DFT results

Q: What does PET-OMAD-S (machine-learned potential) give for B2 ruthenium monoaluminide (Pm-3m) (uniaxial [001] strain of -3%) (remark: without LO-TO splitting)?
A: The maximum zone-center phonon frequency (no LO-TO splitting) is 326 cm⁻¹.

Q: What does PW91 give for a two-dimensional structure of ordered Sn0.5Ge0.5S0.5Se0.5 (remark: doubtful: the k-points may have missed a band edge, or a crossing of bands)?
A: The EA is 3.73 eV.

Experimentally, KNbO3 (P4mm) has a volume of 12.98 Å³/atom (diffraction).
Q: What does PBE give for potassium metaniobate (C2/m)?
A: The V/N is 16.3 A^3/atom.

Q: What does PBE give for BeSnSi2P4 (I-4) (at 4 gigapascals)?
A: The average DOS within approximately ±0.2 eV of the Fermi level is 0.410 states/eV per atom.

Q: What does r²SCAN+rVV10 give for GaB3N2P2 (P3m1)?
A: The harmonic mean of the directional hole effective masses is 1.377 m_0.

Task: estimate the PBEsol result for TaNb7N8 (Pmm2) (+1.5% uniaxial strain along [010]).
Answer: V/N 10.5 A^3/atom

Task: estimate the PBEsol result for the gallium aluminum phosphide GaAl2P3 (Imm2) (remark: without LO-TO splitting).
Answer: maximum zone-center phonon frequency (no LO-TO splitting) 440 cm⁻¹

Q: What does PET-OMat-S+D3(BJ) (machine-learned potential) give for ZrSi5N8 (I-4)?
A: The V/N is 10.5 A^3/atom.

Q: What does PET-MAD-S 1.6 (machine-learned potential) give for TiTaAl6 intermetallic (P4/mmm) (under biaxial strain of +0.5% in the (001) plane)?
A: The strain energy is 0.681 meV per atom and the average in-plane normal stress (+ tensile, − compressive) is 1.369 GPa.

Q: What does MACE-MPA-0 (machine-learned potential) give for In2AlNSb2 (P3m1)?
A: The V/N is 26.6 A^3/atom.

Q: What does MACE-MPA-0 (machine-learned potential) give for the barium zirconium niobium oxide Ba3ZrNb2O9 (P4/mmm)?
A: The lowest optical-branch frequency at the BZ center (negative for an imaginary mode) is 60.11 cm⁻¹.

Q: What does LDA give for Pb2OF2 (Cmmm)?
A: The calculated direct gap Eg,dir is 1.565 eV.

Q: What does MACE-MPA-0 (machine-learned potential) give for Ga3P2N (Cmc21) (uniaxial [001] strain of +1.6%)?
A: The strain energy is 1.972 meV per atom and the axial stress under uniaxial loading (tensile positive) is 2.266 GPa.

Q: What does PBEsol give for the niobium tungsten chromium nitride NbWCr2N2 (P4mm)?
A: The V/N is 10.6 A^3/atom.

Q: What does PBE+D3 give for SrBiSbO6 (P312) (at 15 gigapascals)?
A: The V/N is 13.8 A^3/atom.

Q: What does PBEsol give for Mg5S3Se2 (R3m)?
A: The calculated density is 2.607 g/cc, the ⟨dNN⟩ is 2.475 Å, the cell length a is 4.072 Å, the cell length c is 49.97 Å and the average distance from the Mg site to its 4 nearest neighbors is 2.496 Å.

Q: What does PBEsol give for ordered AlAs0.125P0.375Sb0.5 (R3m) (at 4.5 gigapascals)?
A: The calculated direct gap Eg,dir is 0.178 eV.

Experimentally, SnO (P4/nmm) has a bulk modulus of 35 GPa.
Task: estimate the rev-vdW-DF2 result for alpha-tin(II) oxide.
Answer: bulk elastic modulus 39 GPa

When GaP (P63mc) is measured, the band gap is 2.19 eV (nanostructure, film, 10 K, photoluminescence excitation).
Q: What does HSE06@PBE give for hexagonal gallium monophosphide (shear strain of +2.4% between the [11-20] and [0001] directions)?
A: The calculated energy band gap is 2.00 eV.

Q: What does PBE give for the lanthanum titanium iron oxide La2TiFeO6 (P4/mmm)?
A: The average DOS within approximately ±0.2 eV of the Fermi level is 0.331 states/eV per atom, the spin polarization near EF is -38.73 % and the largest on-site spin moment is 2.778 μ_B.

Task: estimate the PBEsol result for the potassium scandium hafnium oxide KScHf2O6 (Pmm2).
Answer: electron effective mass m* 0.70 m_0

Experiment gives unstrained Au (P63/mmc) a volume of 17.77 Å³/atom (diffraction).
Task: estimate the PET-OMat-S (machine-learned potential) result for hcp gold (P63/mmc) (under biaxial strain of -0.8% in the (11-20) plane).
Answer: V/N 17.9 A^3/atom

Q: What does PBEsol give for ScTaPt2Ga2 intermetallic (Pmc21)?
A: The average DOS within approximately ±0.4 eV of the Fermi level is 0.625 states/eV per atom.

Q: What does PBEsol give for ordered ZnS0.5Se0.5 (P4/mmm)?
A: The average DOS within approximately ±0.2 eV of the Fermi level is 0.224 states/eV per atom, the Hill-averaged shear modulus GH is 43.61 GPa, the VRH Young's modulus is 112.6 GPa, the elastic stiffness constant C11 is 144.0 GPa, the elastic stiffness constant C12 is 65.43 GPa and the elastic stiffness constant C13 is 61.73 GPa.